Computed values

At the r²SCAN level, CuNiO2 in I4122 (+2% biaxial strain in the (100) plane) shows a c lattice constant of 10.27 angstrom, a crystal density of 6.245 g cm⁻³, an average nearest-neighbor distance ⟨dNN⟩ of 1.895 angstrom, a distance from oxygen to the closest atom in its first coordination shell of 1.880 angstrom, a longest O–neighbour distance in the first coordination sphere of 1.940 angstrom and an out-of-plane strain normal to (100) of -3.199 %.
According to r²SCAN, MgBaAsF in P4/nmm (remark: doubtful) has a c lattice constant of 9.596 angstrom. Measurements on MgBaAsF (P4/nmm) find a = 4.386, c = 9.592 Å (LaOAgS-type (1111) tetragonal, 293 K, powder XRD).
According to r²SCAN, Al2In3P5 in R3m ((11-20) in-plane biaxial strain of -3%) has a c lattice constant of 48.26 angstrom, a crystal density of 4.057 g cm⁻³, an average nearest-neighbor distance ⟨dNN⟩ of 2.407 angstrom, a distance from phosphorus to the closest atom in its first coordination shell of 2.315 angstrom, a longest P–neighbour distance in the first coordination sphere of 2.517 angstrom and an out-of-plane strain normal to (11-20) of 2.230 %.
At the r²SCAN level, Ge3Si2C in P3m1 ((10-10) in-plane biaxial strain of +2%) shows a c lattice constant of 18.86 angstrom, a crystal density of 4.225 g cm⁻³, an average nearest-neighbor distance ⟨dNN⟩ of 2.199 angstrom, a distance from germanium to the closest atom in its first coordination shell of 2.043 angstrom, a longest Ge–neighbour distance in the first coordination sphere of 2.514 angstrom and an out-of-plane strain normal to (10-10) of -1.015 %.
At the PBEsol level, KLiPb2S3 in Cm (remark: doubtful) shows a c lattice constant of 7.690 angstrom.
According to r²SCAN, Mn3N in P6_322 ((10-10) in-plane biaxial strain of +1.6%) has a c lattice constant of 4.593 angstrom, a crystal density of 6.282 g cm⁻³, an average nearest-neighbor distance ⟨dNN⟩ of 1.970 angstrom, a distance from nitrogen to the closest atom in its first coordination shell of 1.969 angstrom, a longest N–neighbour distance in the first coordination sphere of 1.986 angstrom and an out-of-plane strain normal to (10-10) of -0.821 %.
According to r²SCAN, SrCaMg2Cu4 in P4/mmm (+1% uniaxial strain along [100]) has a c lattice constant of 26.50 angstrom, a crystal density of 4.515 g cm⁻³, an average nearest-neighbor distance ⟨dNN⟩ of 2.730 angstrom, a distance from copper to the closest atom in its first coordination shell of 2.463 angstrom, a longest Cu–neighbour distance in the first coordination sphere of 2.759 angstrom and a mean strain normal to the load axis of -0.360 %.
According to r²SCAN, AuLa3N3 in P4/mmm (uniaxially strained by +2.25% along [100]) has a c lattice constant of 9.072 angstrom, a crystal density of 8.334 g cm⁻³, an average nearest-neighbor distance ⟨dNN⟩ of 2.332 angstrom, a distance from nitrogen to the closest atom in its first coordination shell of 2.088 angstrom, a longest N–neighbour distance in the first coordination sphere of 2.684 angstrom and a mean strain normal to the load axis of -0.575 %.
At the PBEsol level, Ni3Mn2 in R-3m ((10-10) in-plane biaxial strain of -3.6%) shows a c lattice constant of 28.96 angstrom, a crystal density of 9.592 g cm⁻³, an average nearest-neighbor distance ⟨dNN⟩ of 2.347 angstrom, a distance from manganese to the closest atom in its first coordination shell of 2.338 angstrom, a longest Mn–neighbour distance in the first coordination sphere of 2.478 angstrom and an out-of-plane strain normal to (10-10) of 3.206 %.
At the HSE06 level, Ga4CdAs4Se in R3m (uniaxially strained by +3% along [11-20]) shows a c lattice constant of 50.25 angstrom, a crystal density of 5.263 g cm⁻³, an average nearest-neighbor distance ⟨dNN⟩ of 2.474 angstrom, a distance from gallium to the closest atom in its first coordination shell of 2.432 angstrom, a longest Ga–neighbour distance in the first coordination sphere of 2.499 angstrom and a mean strain normal to the load axis of -0.649 %.
According to r2SCAN+D3(BJ), C2H9N11O8 in C2/c (under an applied pressure of 0.5 GPa) (remark: doubtful: two programs disagree under rVV10) has a c lattice constant of 12.48 angstrom. As measured, C2H9N11O8 (C2/c) has a = 11.682, b = 8.145, c = 13.002 Å (single crystal, 85 K, single-crystal X-ray diffraction, on the paper's own axes).
At the r²SCAN level, Ru2MoTi in P4/mmm ((100) in-plane biaxial strain of -1.6%) shows a c lattice constant of 6.443 angstrom, a crystal density of 10.05 g cm⁻³, an average nearest-neighbor distance ⟨dNN⟩ of 2.620 angstrom, a distance from titanium to the closest atom in its first coordination shell of 2.587 angstrom, a longest Ti–neighbour distance in the first coordination sphere of 2.587 angstrom and an out-of-plane strain normal to (100) of 1.396 %.
According to r²SCAN, ZnZr4Hf in P4/mmm ((100) in-plane biaxial strain of +1.5%) has a c lattice constant of 12.70 angstrom, a crystal density of 7.673 g cm⁻³, an average nearest-neighbor distance ⟨dNN⟩ of 3.051 angstrom, a distance from zinc to the closest atom in its first coordination shell of 2.928 angstrom, a longest Zn–neighbour distance in the first coordination sphere of 3.269 angstrom and an out-of-plane strain normal to (100) of -1.427 %.
According to HSE06+D3, GaS in R-3m (-1% biaxial strain in the (10-10) plane) has a c lattice constant of 23.48 angstrom, a crystal density of 3.900 g cm⁻³, an average nearest-neighbor distance ⟨dNN⟩ of 2.322 angstrom, a distance from gallium to the closest atom in its first coordination shell of 2.322 angstrom, a longest Ga–neighbour distance in the first coordination sphere of 2.446 angstrom and an out-of-plane strain normal to (10-10) of 0.152 %. When unstrained GaS (3-layer polytype, R-3m) is measured, a = 3.605, c = 23.45 Å (powder X-ray diffraction). When unstrained GaS (hexagonal (lamellar), P63/mmc) is measured, the density is 3.86 g/cm³.
According to r²SCAN, Ta4Nb3W in P4/mmm (+0.8% uniaxial strain along [100]) has a c lattice constant of 13.15 angstrom, a crystal density of 13.86 g cm⁻³, an average nearest-neighbor distance ⟨dNN⟩ of 2.834 angstrom, a distance from tungsten to the closest atom in its first coordination shell of 2.807 angstrom, a longest W–neighbour distance in the first coordination sphere of 2.807 angstrom and a mean strain normal to the load axis of -0.293 %.
At the r²SCAN level, W5AlTa4 in P4/mmm ((100) in-plane biaxial strain of -2.4%) shows a c lattice constant of 15.02 angstrom, a crystal density of 17.19 g cm⁻³, an average nearest-neighbor distance ⟨dNN⟩ of 2.746 angstrom, a distance from aluminum to the closest atom in its first coordination shell of 2.672 angstrom, a longest Al–neighbour distance in the first coordination sphere of 3.357 angstrom and an out-of-plane strain normal to (100) of 2.442 %.
At the r²SCAN level, Al3Cu2 in P-3m1 ((10-10) in-plane biaxial strain of +0.8%) shows a c lattice constant of 5.030 angstrom, a crystal density of 4.710 g cm⁻³, an average nearest-neighbor distance ⟨dNN⟩ of 2.471 angstrom, a distance from copper to the closest atom in its first coordination shell of 2.464 angstrom, a longest Cu–neighbour distance in the first coordination sphere of 2.884 angstrom and an out-of-plane strain normal to (10-10) of -0.542 %. In the lab, unstrained Al3Cu2 (P-3m1) shows a = 4.106, c = 5.094 Å (powder).
According to HSE06, Hg2Cd3Te5 in R3m (+2% biaxial strain in the (11-20) plane) has a c lattice constant of 57.93 angstrom, a crystal density of 6.318 g cm⁻³, an average nearest-neighbor distance ⟨dNN⟩ of 2.856 angstrom, a distance from cadmium to the closest atom in its first coordination shell of 2.854 angstrom, a longest Cd–neighbour distance in the first coordination sphere of 2.881 angstrom and an out-of-plane strain normal to (11-20) of -1.617 %.
According to HSE06, Na2SeS in P6_3mc ((10-10) in-plane biaxial strain of +0.8%) has a c lattice constant of 10.61 angstrom, a crystal density of 2.702 g cm⁻³, an average nearest-neighbor distance ⟨dNN⟩ of 2.608 angstrom, a distance from sulfur to the closest atom in its first coordination shell of 2.286 angstrom, a longest S–neighbour distance in the first coordination sphere of 2.286 angstrom and an out-of-plane strain normal to (10-10) of -0.483 %.
According to r²SCAN, SnGa2Te in I-42d (uniaxially strained by -1.5% along [100]) has a c lattice constant of 12.54 angstrom, a crystal density of 5.377 g cm⁻³, an average nearest-neighbor distance ⟨dNN⟩ of 2.652 angstrom, a distance from tellurium to the closest atom in its first coordination shell of 2.748 angstrom, a longest Te–neighbour distance in the first coordination sphere of 2.756 angstrom and a mean strain normal to the load axis of 0.501 %.
According to HSE06, Bi2CaO6 in P-31m ((10-10) in-plane biaxial strain of +0.5%) has a c lattice constant of 5.071 angstrom, a crystal density of 6.884 g cm⁻³, an average nearest-neighbor distance ⟨dNN⟩ of 2.134 angstrom, a distance from bismuth to the closest atom in its first coordination shell of 2.096 angstrom, a longest Bi–neighbour distance in the first coordination sphere of 2.103 angstrom and an out-of-plane strain normal to (10-10) of -0.373 %.
At the r²SCAN level, SnY4Mg3 in R-3m (uniaxially strained by -2.4% along [11-20]) shows a c lattice constant of 26.22 angstrom, a crystal density of 4.270 g cm⁻³, an average nearest-neighbor distance ⟨dNN⟩ of 3.210 angstrom, a distance from tin to the closest atom in its first coordination shell of 3.236 angstrom, a longest Sn–neighbour distance in the first coordination sphere of 3.269 angstrom and a mean strain normal to the load axis of 0.715 %.
At the HSE06+D3 level, Ga7InTe2Se6 in P3m1 ((0001) in-plane biaxial strain of +2.4%) (remark: doubtful: the cell may not be fully relaxed) shows a c lattice constant of 32.80 angstrom, a crystal density of 4.967 g cm⁻³, an average nearest-neighbor distance ⟨dNN⟩ of 2.523 angstrom, a distance from gallium to the closest atom in its first coordination shell of 2.447 angstrom, a longest Ga–neighbour distance in the first coordination sphere of 2.630 angstrom and an out-of-plane strain normal to (0001) of -2.203 %.
According to r²SCAN, Au2Ag5 in I4/mmm ((100) in-plane biaxial strain of +1%) has a c lattice constant of 29.51 angstrom, a crystal density of 12.62 g cm⁻³, an average nearest-neighbor distance ⟨dNN⟩ of 2.860 angstrom, a distance from gold to the closest atom in its first coordination shell of 2.860 angstrom, a longest Au–neighbour distance in the first coordination sphere of 2.970 angstrom and an out-of-plane strain normal to (100) of -0.781 %.
At the r²SCAN level, Zn5AgIr2 in I4/mmm (uniaxially strained by +0.5% along [100]) shows a c lattice constant of 7.379 angstrom, a crystal density of 12.08 g cm⁻³, an average nearest-neighbor distance ⟨dNN⟩ of 2.687 angstrom, a distance from iridium to the closest atom in its first coordination shell of 2.687 angstrom, a longest Ir–neighbour distance in the first coordination sphere of 2.769 angstrom and a mean strain normal to the load axis of -0.170 %.
At the HSE06+D3 level, Al3ScS4F4 in P3m1 (remark: doubtful: two programs disagree under rVV10) shows a c lattice constant of 5.173 angstrom and an avg. 1NN shell distance (Sc site) of 1.823 angstrom.
According to HSE06, WIn6O12 in R-3 ((11-20) in-plane biaxial strain of -1.5%) has a c lattice constant of 8.815 angstrom, a crystal density of 7.666 g cm⁻³, an average nearest-neighbor distance ⟨dNN⟩ of 2.014 angstrom, a distance from indium to the closest atom in its first coordination shell of 2.062 angstrom, a longest In–neighbour distance in the first coordination sphere of 2.319 angstrom and an out-of-plane strain normal to (11-20) of 1.591 %. Measurements on unstrained WIn6O12 (R-3) find a = 9.472, c = 8.939 Å (diffraction).
At the r²SCAN level, NiCoP in P4/nmm ((100) in-plane biaxial strain of -3%) shows a c lattice constant of 5.502 angstrom, a crystal density of 7.957 g cm⁻³, an average nearest-neighbor distance ⟨dNN⟩ of 2.097 angstrom, a distance from nickel to the closest atom in its first coordination shell of 2.183 angstrom, a longest Ni–neighbour distance in the first coordination sphere of 2.376 angstrom and an out-of-plane strain normal to (100) of 3.132 %.
At the r²SCAN level, LaLi3Al2 in P6/mmm (+0.5% uniaxial strain along [11-20]) shows a c lattice constant of 4.812 angstrom, a crystal density of 2.835 g cm⁻³, a distance from aluminum to the closest atom in its first coordination shell of 2.811 angstrom and a longest Al–neighbour distance in the first coordination sphere of 3.295 angstrom.
According to PBEsol, PdCo7 in P-6m2 ((10-10) in-plane biaxial strain of -0.5%) has a c lattice constant of 4.017 angstrom, a crystal density of 9.806 g cm⁻³, an average nearest-neighbor distance ⟨dNN⟩ of 2.451 angstrom, a distance from cobalt to the closest atom in its first coordination shell of 2.413 angstrom, a longest Co–neighbour distance in the first coordination sphere of 2.616 angstrom and an out-of-plane strain normal to (10-10) of 0.406 %.
According to r²SCAN, Al2Ga3In2P7 in R3m (uniaxially strained by +0.75% along [1-100]) has a c lattice constant of 67.82 angstrom, a crystal density of 3.843 g cm⁻³, an average nearest-neighbor distance ⟨dNN⟩ of 2.384 angstrom, a distance from gallium to the closest atom in its first coordination shell of 2.350 angstrom, a longest Ga–neighbour distance in the first coordination sphere of 2.412 angstrom and a mean strain normal to the load axis of -0.179 %.
According to r²SCAN, SnIn2MnO6 in R3 ((10-10) in-plane biaxial strain of +1.5%) has a c lattice constant of 14.70 angstrom, a crystal density of 6.569 g cm⁻³, an average nearest-neighbor distance ⟨dNN⟩ of 2.096 angstrom, a distance from manganese to the closest atom in its first coordination shell of 2.108 angstrom, a longest Mn–neighbour distance in the first coordination sphere of 2.377 angstrom and an out-of-plane strain normal to (10-10) of -1.348 %.